First-principles data

| Compound | Symmetry | expt. | Functional | Bulk modulus [GPa] |
|---|---|---|---|---|
| SrSnSSe | Pmm2 | - | GGA-PBEsol | 44 |
| LiSb3O4Br2 | Amm2 | - | GGA-PBEsol | 52 |
| Ni₂PdPtSi₂ | P4mm, no. 99 | - | HSE | 220 |
| ordered Cd₀.₆₂₅Hg₀.₃₇₅S | P3m1, no. 156 | - | Stillinger-Weber (force field) | 64 |
| SnIrNb₆ | Pm3̄, no. 200 | - | PET-MAD-S 1.6 (machine-learned potential) | 151 |
| Ni2CuAl4 | I4/mmm | - | GGA-PBEsol | 138 |
| Mg2ZnCdTe4 | I-4 | - | GGA-PBEsol | 40 |
| GaLaCa₂N | P4/mmm, no. 123 | - | HSE | 56 |
| InNaS₂ | I4̄2d, no. 122 | - | GGA-PBEsol | 29 |
| TaIr2Cu | I4/mmm | - | PET-MAD-S 1.6 (machine-learned potential) | 233 |
| rutile-type silicon dioxide | - | bulk modulus = 306 GPa (rutile type, single crystal, Brillouin scattering) | r²SCAN | 312 |
| AgScSe₂ | P2/m, no. 10 | - | GGA-PBEsol | 59 |